| Crystal | Symmetry | System | Method | Remark | Result | lab value |
|---|---|---|---|---|---|---|
| lead aluminum tantalum oxide Pb₂AlTaO₆ | P4/mmm, No. 123 | - | DFT (PBEsol) | - | volume 12.2 Å³/atom | - |
| sodium bismuth hafnium oxide NaBiHf₂O₆ | R3, No. 146 | cell parameters taken from NaBiTi₂O₆ | r2SCAN+rVV10 | - | mean electron effective mass 0.53 m_e | - |
| Mg2ZnO3 | I4/mmm | +1.5% biaxial strain in the (001) plane, other dimensions held | SevenNet-0 (machine-learned potential) | - | energy relative to the unstrained cell 4.683 meV/atom; mean in-plane stress, positive in tension 4.926 GPa | - |
| rutile germanium dioxide | - | (001)-plane biaxial strain: +2.4% | HSE06@PBE | - | calculated smallest direct gap 3.204 eV | unstrained GeO2 (rutile, P42/mnm): band gap 4.68 eV |
| niccolite (nickel arsenide) | - | - | r2SCAN meta-GGA | without LO-TO splitting | highest zone-center phonon frequency 284 cm-1 | - |
| yttrium orthoaluminate (YAlO₃) | R3̄c, No. 167 | - | DFT (PBE) | - | formation energy -3.26 eV/atom | YAlO3 (perovskite, Pnma): formation enthalpy -1813.4 kJ/mol (298 K) |
| low kalsilite (AlKO₄Si) | - | +2% (0001) biaxial strain, out-of-plane dimension fixed | DFT (PBEsol) | - | mean distance to the nearest neighbour 1.844 Å; shortest distance from O to its first shell of neighbours 1.629 Å; longest distance from O to its first shell of neighbours 1.758 Å | - |
| intermetallic La₂IrSn₄ | Amm2, No. 38 | +3% (010) biaxial strain, out-of-plane dimension fixed | DFT (PBE) | - | density of states within about 0.2 eV of the Fermi level 0.587 states/eV per atom; energy relative to the unstrained cell 20.83 meV/atom; mean in-plane stress, positive in tension 3.819 GPa | - |
| cadmium aluminum gallium sulfide Cd₂Al₃GaS₈ | C2, No. 5 | (010)-plane biaxial strain: +3% | r2SCAN meta-GGA | - | energy relative to the unstrained cell 5.443 meV/atom; mean in-plane stress, positive in tension 1.291 GPa | - |
| Al₅As₄InP₂ | Pmm2, No. 25 | (010)-plane biaxial strain: +1.2% | PET-OMat-S (machine-learned potential) | - | energy relative to the unstrained cell 2.914 meV/atom; mean in-plane stress, positive in tension 1.655 GPa | - |
| Al2PSb | R3m | +1% biaxial strain in the (0001) plane | GW (G0W0 from PBE) | - | calculated smallest direct gap 1.084 eV | - |
| antiperovskite Cr3GaN | Pm-3m | -2.4% biaxial strain in the (001) plane | DFT (PBE) | - | density of states within about 0.2 eV of the Fermi level 0.989 states/eV per atom; energy relative to the unstrained cell 23.61 meV/atom; mean in-plane stress, positive in tension -14.62 GPa | - |
| NaNbO3 | Amm2 | - | DFT (PBEsol) | doubtful | hole mass (harmonic mean over directions) 1.611 m_e | - |
| ordered InSe₀.₇₅S₀.₂₅ | - | ultrathin sheet, both in-plane lattice constants changed by +2.4% | r2SCAN meta-GGA | - | mean electron effective mass 0.20 m_e | - |
| HfO₉Pb₃SnZr | Pm, No. 6 | uniaxially strained by +0.5% along [100] | DFT (PBEsol) | doubtful | mean electron effective mass 0.37 m_e | - |
| In6P5As | R3 | - | GFN1-xTB (tight binding) | - | elastic constant C44 18.73 GPa | - |
| lanthanum scandium lutetium oxide La₂ScLuO₆ | Pm, No. 6 | uniaxially strained by +1% along [001] | CHGNet 0.3.0 (machine-learned potential) | - | energy relative to the unstrained cell 0.458 meV/atom; uniaxial stress, positive in tension 1.007 GPa | - |
| hafnium titanium nitride HfTi₅N₆ | P6̄m2, No. 187 | - | DFT (PBE) | - | density of states within about 0.4 eV of the Fermi level 0.374 states/eV per atom | - |
| F₁₄GeSiTl₆ | Cmmm, No. 65 | (100)-plane biaxial strain: -1.2% | r2SCAN meta-GGA | doubtful | hole mass (harmonic mean over directions) 1.184 m_e | - |
| Pd | Fm-3m | - | r2SCAN meta-GGA | - | calculated band gap 0.00 eV | band gap 0 eV (a metal, no gap) |
| sodium indium tungstate (NaInW₂O₈) | P2, No. 3 | - | GW (G0W0 from PBEsol) | - | calculated band gap 4.56 eV | - |
| BaCaF4 | R-3m | -0.75% biaxial strain in the (11-20) plane | MACE-MPA-0 (machine-learned potential) | - | volume 17.3 Å³/atom | - |
| ordered Cd₀.₅Zn₀.₅Se | Cm, No. 8 | (001)-plane biaxial strain: -0.8% | PET-OMat-S (machine-learned potential) | - | volume 26.4 Å³/atom | - |
| α-sodium metavanadate | - | +1% (100) biaxial strain, out-of-plane dimension fixed | DFT-LDA | - | calculated band gap 3.10 eV | unstrained NaVO3 (C2/c): band gap 3.1 eV (powder, 295 K, diffuse reflectance) |
| intermetallic TaTiW₂ | Pmmm, No. 47 | - | SevenNet-0 (machine-learned potential) | - | volume 16.6 Å³/atom | - |
| CoB | Cmcm | - | rev-vdW-DF2 | - | lowest optical phonon at the zone centre (negative if imaginary) 188.5 cm⁻¹ | - |
| TiMo | Cmmm | +1% uniaxial strain along [001] | DFT (PBE) | - | density of states within about 0.2 eV of the Fermi level 1.288 states/eV per atom; mean Fermi velocity 4.202 10⁵ m/s; energy relative to the unstrained cell 1.056 meV/atom; uniaxial stress, positive in tension 1.299 GPa | - |
| Ge₂O₆Sn | C2, No. 5 | +2.4% (001) biaxial strain, out-of-plane dimension fixed | HSE06@PBE | - | calculated band gap 4.45 eV | - |
| Al4Te2SeS | P3m1 | - | PBE+D3(BJ) | - | density 3.715 g/cm³; mean distance to the nearest neighbour 2.519 Å; lattice constant a 3.856 Å; lattice constant c 16.46 Å; mean distance from the Al site to its 4 nearest neighbours 2.541 Å | - |
| rubidium lithium tantalum oxide RbLiTa₂O₆ | Amm2, No. 38 | - | SevenNet-0 (machine-learned potential) | - | formation energy -2.62 eV/atom | - |
| full-Heusler AlFe₂Nb | - | (001)-plane biaxial strain: -0.75% | DFT (PBE) | without LO-TO splitting | highest zone-center phonon frequency 342 cm-1 | - |
| strontium hafnium titanium oxide Sr₂HfTiO₆ | Amm2, No. 38 | relaxed from the Cm phase | DFT (PBEsol) | - | volume 13.0 Å³/atom | - |